Au2HgSiTe4 (I-42m) by PBEsol+U => atomic volume 30 Å3/atom
Ti3In (I4/mmm) by DFT (LDA) => atomic volume 17 Å3/atom
VSeBr (P21/m), at 4 GPa by DFT (LDA) (remark: doubtful: it relaxed to a cell whose proportions differ from the given one's by over 8%) => atomic volume 18 Å3/atom
PtAu5 (Cmmm), -2.4% biaxial strain in the (100) plane by DFT-PBEsol => atomic volume 16 Å3/atom
Cu3Au-type Pt3Cd, +0.8% (001) biaxial strain by r²SCAN+SOC => atomic volume 16 Å3/atom
AuAl (P63/mmc) by DFT-r2SCAN => atomic volume 18 Å3/atom
GaAl3N2As2 (Cmm2) by DFT-r2SCAN => atomic volume 16 Å3/atom
CaCdSi (P63/mmc) by DFT (LDA) => atomic volume 22 Å3/atom
Cu3Si (Cmmm) by DFT (LDA) => atomic volume 11 Å3/atom
antifluorite Mg2Si, uniaxial strain ε = +2.4% along [001] by DFT-PBEsol => atomic volume 21 Å3/atom; vs experiment: unstrained Mg2Si (Fm-3m): volume 21.22 Å³/atom (diffraction)
AgAlO2 (P3m1) by MACE-MPA-0+D3(BJ) (machine-learned potential) => atomic volume 11 Å3/atom; vs experiment: AgAlO2 (P63/mmc): volume 11.09 Å³/atom (diffraction)
MgZrIrIn (F-43m), +3% (001) biaxial strain by optB88-vdW => atomic volume 19 Å3/atom